Calculated properties

crystal  space group  case  method  remark  ω$_{max}$(Γ) [1/cm]  measured
KClF$_4$  I4/mcm  -  GGA-PBEsol  without LO-TO splitting  549  -
CdZnO$_2$  R3m  (11-20) plane strained biaxially by -1%  SevenNet-l3i5+D3(BJ) (machine-learned potential)  without LO-TO splitting  543  -
Bi2Te2S  R-3m  +2.4% biaxial strain in the (0001) plane  PBE+D3(BJ)  without LO-TO splitting  184  -
Mg3Sn2O5  Immm  -  GGA-PBE  without LO-TO splitting  554  -
Cu$_2$O  Pn-3m  +1.5% [111] uniaxial strain  rigid-ion Morse (force field)  without LO-TO splitting  704  unstrained Cu2O (cuprite, Pn-3m): highest zone-centre phonon 605 cm⁻¹ (single crystal, infrared reflectance with Kramers-Kronig transformation)
AgP$_2$  P2$_1$/c  -  SevenNet-0 (machine-learned potential)  without LO-TO splitting  345  -
low cristobalite (SiO$_2$)  -  -2% [001] uniaxial strain  Tersoff (force field)  without LO-TO splitting  1234  unstrained SiO2 (P41212): highest zone-centre phonon 1196 cm⁻¹ (powder, infrared spectroscopy)
CaF2-type NiSi$_2$  -  -1.2% [001] uniaxial strain  MACE-MPA-0 (machine-learned potential)  without LO-TO splitting  280  -